DFT results

BaAgAs (space group P63/mmc), -1.5% biaxial strain in the (10-10) plane by PBEsol => cell volume per atom 26.4 Å³ per atom; vs experiment: unstrained BaAgAs (P63/mmc): volume 27.32 Å³/atom (diffraction)
Cu2GaInO4 (space group #164) by WC => cell volume per atom 12.4 Å³ per atom
Co3Li2NbO8 (space group #166) by PET-MAD-S 1.6+D3(BJ) (machine-learned potential) => cell volume per atom 9.5 Å³ per atom
Br2KO8Rb (space group #160) by PBE+D3(BJ) => cell volume per atom 20.7 Å³ per atom